Au2CdSiTe4 (I-42m) by LAK (remark: doubtful: it includes the strain energy of another functional's geometry) => ΔEf -0.2 eV atom⁻¹
Nb2Ti2CN3 (P2/m) by DFT-HSE06 => density of electronic states g(E) within roughly 0.2 eV on either side of the Fermi level 0.384 states/eV per atom
Ni5Sb (Cmmm) by r²SCAN+rVV10 => density of electronic states g(E) within roughly 0.2 eV on either side of the Fermi level 1.203 states/eV per atom
BiSbIn2O6 (Pmn21), uniaxial strain ε = +2% along [001] by optB88-vdW => cell volume per atom 14 Å3/atom
β-aluminum titanate (Cmcm), uniaxial ε_[010] = +2.4%, ε⊥ = 0 by DFT-PBEsol => ε(0) 16
MgZn4Se3Te2 (R3m) by PET-MAD-S 1.6 (machine-learned potential) => bulk modulus B0 50 GPa
Mg2CdZnTe3Se (Pmm2) by DFT (LDA) => mh* (harmonic average over directions) 0.548 m₀, formation energy referenced to the Pmm2 phases of Mg2CdZnTe4 and Mg2CdZnSe4 12.81 meV atom⁻¹
ordered Al0.5In0.5P (Pmn21) by PBEsol on HSE06 bands + SOC => isotropically averaged hole mobility (T = 300 K) 196.1 cm² V⁻¹ s⁻¹
silver arsenate (Ag3AsO4) (R3c) by DFT-PBEsol => calculated E_gap 0.3 eV; vs measured: Ag3AsO4 (P-43n): band gap = 1.6 eV (powder)
La4Mg3Ga (R-3m), at a pressure of 2 GPa by vdW-DF2 => cell volume per atom 30 Å3/atom
Li2CdF6 (Fm-3m) by DFT-PBEsol (remark: without LO-TO splitting) => maximum zone-center phonon frequency (no LO-TO splitting) 518 cm⁻¹
Ag2ZnSiS4 (Pmn21), -1% biaxial strain in the (001) plane by DFT-PBEsol => energy relative to the unstrained structure 1.447 meV atom⁻¹, ⟨σ∥⟩ (tension positive) -1.155 GPa
Sr2PbO4 (I4/mmm) by DFT-r2SCAN => ΔEf -2.2 eV atom⁻¹; vs measured: Sr2PbO4 (Pbam): formation enthalpy = -1565 kJ/mol (powder, 298.15 K, isoperibol solution calorimetry in 6M HCl)
Bi2VSbO8 (I-4) by DFT-r2SCAN (remark: doubtful: two programs disagree under PBEsol) => electron effective mass 2.29 m₀
In2GaAlP3Sb (Cm), -1% equibiaxial strain in (001) by PET-OMAD-S (machine-learned potential) => energy relative to the unstrained structure 1.410 meV atom⁻¹, ⟨σ∥⟩ (tension positive) -0.910 GPa
Zn5S2Se2Te (R3m), +1.5% biaxial strain in the (10-10) plane by DFT-r2SCAN => calculated minimum direct band gap 0.594 eV
RhIrCu4 (P4/mmm) by r²SCAN+SOC => cell volume per atom 12 Å3/atom
MgZrRu4 (F-43m), +3% biaxial strain in the (001) plane by OFR2 => density of electronic states g(E) within roughly 0.2 eV on either side of the Fermi level 1.102 states/eV per atom, energy relative to the unstrained structure 11.93 meV atom⁻¹, ⟨σ∥⟩ (tension positive) 4.424 GPa
FeCoNi2 (P4/mmm) by EAM (force field) => cell volume per atom 11 Å3/atom
gurimite (barium orthovanadate), -1% equibiaxial strain in (0001) by BLYP => energy relative to the unstrained structure 1.387 meV atom⁻¹, ⟨σ∥⟩ (tension positive) -1.079 GPa
rutile lead dioxide, uniaxial strain ε = -1.5% along [100] by SOGGA (remark: doubtful: the cells may differ in a second way, such as a distortion that only some of them made, so their differences needn't come from the stated change; without LO-TO splitting) => maximum zone-center phonon frequency (no LO-TO splitting) 618 cm⁻¹; vs measured: unstrained PbO2 (P42/mnm): highest zone-centre phonon = 653 cm⁻¹ (Raman)
Cu3VS3Se (R3m), uniaxial strain ε = +1.5% along [11-20] by B3LYP => calculated minimum direct band gap 2.597 eV, energy relative to the unstrained structure 0.714 meV atom⁻¹, applied uniaxial stress (σ > 0 for tension) 0.687 GPa
Na4H4TeSSe2 (Cm) by DFT-HSE06 => calculated minimum direct band gap 3.627 eV, mh* (harmonic average over directions) 1.220 m₀
CuAl2Se4 (I-42m) by DFT-r2SCAN => ΔEf -0.8 eV atom⁻¹